PBE predicts that orthorhombic Al₃O₄ (Imma, #74) (P = 6 GPa) has an average volume per atom of 10 Å³ per atom.
PBEsol predicts that rhombohedral ordered Ga₀.₅Al₀.₅P (R3m, #160) (P = 1.5 GPa) has a hole eff. mass (directional harmonic avg.) of 0.268 mₑ.
rev-vdW-DF2 gives hexagonal HfCdRb₂Se₄ (P6̄m2, #187) ((0001) plane strained biaxially by +0.75%) an energy relative to the unstrained structure of 0.743 meV atom⁻¹ and a mean in-plane stress (negative in compression) of 0.448 GPa.
PBEsol predicts that A15 AuZr₃ (Pm3̄n, #223) has a density of states N(E) averaged over approximately EF ± 0.2 eV of 1.045 states/eV per atom.
Stillinger-Weber (force field) gives rhombohedral ordered CdS₀.₅Te₀.₅ (R3m, #160) an average volume per atom of 29 Å³ per atom.
HSE06@PBE gives HfSnGe4Si2O16 (C2/m) a calculated bandgap of 4.0 eV.
PBE gives trigonal Cr₂CuK₃O₈ (P3̄m1, #164) (using the K₃NaCr₂O₈ cell parameters) (remark: doubtful) a conduction-band effective mass of 2.95 mₑ.
PW91 gives tetragonal AgBaTeF (P4/nmm, #129) a calculated bandgap of 1.8 eV.
PBE predicts that tetragonal Pt₂PbS₂Te (P4̄m2, #115) ((100) plane strained biaxially by +0.8%) has an average volume per atom of 25 Å³ per atom.
PW91 gives hexagonal IrMo (P6̄m2, #187) a ΔHf of -0.2 eV per atom.
r2SCAN predicts that SbSe3 (P4/mmm) (+1.8% shear strain between [001] and [100]) has a density of states N(E) averaged over approximately EF ± 0.2 eV of 0.557 states/eV per atom, an energy relative to the unstrained structure of 0.301 meV atom⁻¹ and a shear stress component of 0.211 GPa.
PBEsol gives orthorhombic ZrGe₂SiO₈ (Cmmm, #65) a lowest optical-branch frequency at the BZ center (negative for an imaginary mode) of -67.22 cm-1, a direction-averaged optical dielectric constant of 4.535 and a n∞ (orientational average) of 2.130.
PBEsol gives trigonal Zn₇MgS₆Se₂ (P3m1, #156) ((0001) plane strained biaxially by +1.5%) a hole eff. mass (directional harmonic avg.) of 0.400 mₑ, an energy relative to the unstrained structure of 3.739 meV atom⁻¹ and a mean in-plane stress (negative in compression) of 2.038 GPa.
LDA predicts that trigonal AlGa₂P₃ (P3m1, #156) has a c33 of 178.6 GPa and a c44 of 44.93 GPa.
LDA gives K2PtF4 (Fmmm) (remark: doubtful: it relaxed to a cell whose proportions differ from the given one's by over 8%) an average volume per atom of 17 Å³ per atom.
PBEsol predicts that orthorhombic AgMo (Cmmm, #65) has a lowest optical-branch frequency at the BZ center (negative for an imaginary mode) of 82.68 cm-1.
PBE predicts that monoclinic Fe₅Ru₇B₃ (P2/m, #10) has a net magnetic moment μ of 0.0 Bohr magnetons per atom.
PET-OMAD-S (machine-learned potential) predicts that cinnabar CdTe (P3221) (on the lattice of HgTe) (remark: doubtful; without LO-TO splitting) has a highest optical phonon frequency at Γ of 178 cm-1. As measured, unstrained CdTe (F-43m) has a highest zone-centre phonon of 141 cm⁻¹ (Raman scattering).
PBE predicts that monoclinic CoMnGeSi₁₁ (P2₁, #4) has a calculated E_CBM − E_VBM over the mesh k-points only (may exceed the true Eg, taken as 0 if below 0.1 eV) of 0.00 eV.
PBEsol gives hexagonal Bi₃Ni₄Sb (P6̄m2, #187) ([11̄00] axis strained uniaxially by +1.5%) a strain averaged over the two transverse directions of -0.514 %.
PET-OMAD-S (machine-learned potential) gives monoclinic Sn₂Cu₅Ag (Pm, #6) ([100] axis strained uniaxially by +1.5%) an average volume per atom of 15 Å³ per atom.
PBE predicts that orthorhombic PtTiSi₂ (Pmn2₁, #31) ((001) plane strained biaxially by -0.75%) has a unit cell dimension a of 4.012 Å, a lattice constant b of 5.615 Å, a cell parameter along the c axis of 5.149 Å, a crystallographic density Dx of 8.564 g/cm3, a mean NN distance of 2.555 Å and a minimum first-shell distance around Ti of 2.632 Å.
PBE predicts that tetragonal TiPbSr₂O₆ (P4mm, #99) has a calculated bandgap of 0.8 eV.
PBEsol gives monoclinic HfO₂ (P2₁/c, #14) ((001) plane strained biaxially by -2.25%) a conduction-band effective mass of 1.22 mₑ.
PBE+U predicts that monoclinic NiMg₂Ba₂F₁₀ (C2/m, #12) has an average volume per atom of 14 Å³ per atom.
MACE-MPA-0 (machine-learned potential) predicts that hexagonal V₃Ga₃N₈ (P6̄, #174) ([0001] axis strained uniaxially by +3%) has an average volume per atom of 13 Å³ per atom.
SevenNet-l3i5 (machine-learned potential) predicts that trigonal HfSiC₂ (P3m1, #156) has a lowest optical-branch frequency at the BZ center (negative for an imaginary mode) of 24.92 cm-1.
PET-OMAD-S (machine-learned potential) predicts that orthorhombic AlInScN₃ (Imm2, #44) has an average volume per atom of 11 Å³ per atom.
SevenNet-l3i5 (machine-learned potential) predicts that HfSn2GeO8 (Pm) has a bulk modulus K of 153 GPa.
r2SCAN predicts that tetragonal ScYSi (I4/mmm, #139) has a density of states N(E) averaged over approximately EF ± 0.2 eV of 1.086 states/eV per atom.
r2SCAN predicts that rhombohedral TiSnPb₂O₆ (R3m, #160) has a hole eff. mass (directional harmonic avg.) of 0.774 mₑ.
PBE predicts that rhombohedral Ge₅Si₉ (R3m, #160) ([0001] axis strained uniaxially by +1.5%) has a strain averaged over the two transverse directions of -0.218 %.